{"formula": "Na4Cu2NiF10", "sg": "P21", "xc": "r²SCAN", "total magnetic moment per atom [Bohr magnetons per atom]": 0.0}
{"formula": "Co3ZrO5", "sg": "P2_1/m", "xc": "r2SCAN+U", "volume per atom [Å^3/atom]": 10}
{"formula": "BiIrO3", "sg": "Pc", "xc": "r2SCAN+rVV10", "volume per atom [Å^3/atom]": 14}
{"formula": "GaTiSbO6", "sg": "P2_12_12_1", "xc": "r2SCAN+rVV10", "formation energy from the elements [eV per atom]": -2.4}
{"formula": "CaSnO2", "sg": "P2_1/c", "case": "treated as non-magnetic", "xc": "r²SCAN", "volume per atom [Å^3/atom]": 17}
{"formula": "CoRhIn2", "sg": "Fm-3m", "xc": "r²SCAN", "site magnetic moment (max.) [μ_B]": 1.54, "μ_0M_s [T]": 0.00, "absolute value of the spin polarization at E_F [%]": 0.00, "E(lowest non-FM order) − E(FM) [meV per magnetic atom]": -72}
{"formula": "ZrTiMn3Si", "sg": "P63mc", "xc": "r²SCAN", "compression modulus [GPa]": 101}
{"formula": "Sn3As2", "sg": "R-3m", "case": "treated as non-magnetic", "xc": "r2SCAN+rVV10", "volume per atom [Å^3/atom]": 25}
{"formula": "FePdSi (1 0 1)", "sg": "Pnma", "xc": "r²SCAN", "electron work function [eV]": 4.7}
{"formula": "CoS", "sg": "P4/nmm", "lab value": "CoS (P63/mmc): volume 12.66 Å³/atom (diffraction)", "xc": "r2SCAN+rVV10", "volume per atom [Å^3/atom]": 16}
{"formula": "PuCuHg", "sg": "P6_3/mmc", "xc": "r²SCAN", "formation energy from the elements [eV per atom]": -0.2}
{"formula": "Mn2Ni", "sg": "Pnma", "case": "(012) surface", "xc": "r²SCAN", "specific surface energy [J/m²]": 2.0}
{"formula": "Pt2NiIn", "sg": "P4/mmm", "xc": "r²SCAN", "modulus of rigidity [GPa]": 79, "Young's modulus of elasticity [GPa]": 209}
{"formula": "Ba2Cu2Se3", "sg": "C2", "xc": "r²SCAN", "calculated E_g (direct) [eV]": 1.17}
{"formula": "Zn3(PO4)2", "sg": "Aea2", "xc": "r²SCAN", "total magnetic moment per atom [Bohr magnetons per atom]": 0.0}
{"formula": "GaRuO4", "sg": "I-4m2", "xc": "r²SCAN", "formation energy from the elements [eV per atom]": -1.4}
{"formula": "Mn2Ti7Nb2N9", "sg": "I4/mmm", "xc": "r²SCAN", "calculated band gap [eV]": 0.0}
{"formula": "CuGe2O5", "sg": "C2/m", "xc": "r²SCAN", "site magnetic moment (max.) [μ_B]": 0.58, "μ_0M_s [T]": 0.00, "E(lowest non-FM order) − E(FM) [meV per magnetic atom]": -43}
{"formula": "Th3Fe14Be", "sg": "P-62m", "case": "(21-31) surface", "xc": "r²SCAN", "specific surface energy [J/m²]": 2.0}
{"formula": "Fe3(PO4)(OH)6·3H2O", "sg": "R3m", "xc": "HSE06+D3", "calculated E_g (direct) [eV]": 3.69, "density ρ [g/cm³]": 2.77, "decomposition energy (negative if stable) [meV/atom]": 38}
{"formula": "PtCu2P2", "sg": "P-1", "xc": "r2SCAN+rVV10", "formation energy from the elements [eV per atom]": -0.4}
{"formula": "Sc2Si2N4Se", "sg": "P-3", "xc": "r2SCAN+rVV10", "density ρ [g/cm³]": 3.84, "decomposition energy (negative if stable) [meV/atom]": 134, "energy of cohesion [eV per atom]": 6.04}
{"formula": "ordered ZnSe0.5S0.5", "sg": "Pna2_1", "xc": "r2SCAN+rVV10", "total magnetic moment per atom [Bohr magnetons per atom]": 0.0}
{"formula": "MgPt7", "sg": "Fm-3m", "xc": "r²SCAN", "modulus of rigidity [GPa]": 72, "Young's modulus of elasticity [GPa]": 196}
{"formula": "NO2", "sg": "P-1", "xc": "HSE06", "calculated E_g (direct) [eV]": 3.53}
{"formula": "Ba2Ti5O9", "sg": "Pmm2", "xc": "r2SCAN+U", "formation energy from the elements [eV per atom]": -3.1}
{"formula": "FeO", "sg": "Ama2", "lab value": "FeO (Fm-3m): ordered moment 4.03 μB (for Fe, for the composition Fe₀.₉₉O, at 8 K, by neutron diffraction, on a powder)", "xc": "r2SCAN+U", "site magnetic moment (max.) [μ_B]": 3.31, "μ_0M_s [T]": 0.00, "E(lowest non-FM order) − E(FM) [meV per magnetic atom]": -71}
{"formula": "Rb2PaTiTe6", "sg": "Fm-3m", "xc": "r2SCAN+rVV10", "compression modulus [GPa]": 45}
{"formula": "RhVS3", "sg": "Pnma", "xc": "r2SCAN+rVV10", "density ρ [g/cm³]": 5.15, "decomposition energy (negative if stable) [meV/atom]": 55, "energy of cohesion [eV per atom]": 4.89}
{"formula": "GaS2", "sg": "Pbcn", "xc": "r2SCAN+rVV10", "total magnetic moment per atom [Bohr magnetons per atom]": 0.0}
{"formula": "Ga2Sn2O5", "sg": "P2/c", "xc": "r2SCAN+rVV10", "volume per atom [Å^3/atom]": 14}
{"formula": "CaAgF4", "sg": "I4/mcm", "case": "bands: r2scan", "xc": "r²SCAN", "energy width W of the d bands nearest the Fermi level [eV]": 0.46, "largest hopping integral in the frontier d bands [eV]": 0.046, "frontier d-level spread [eV]": 0.00}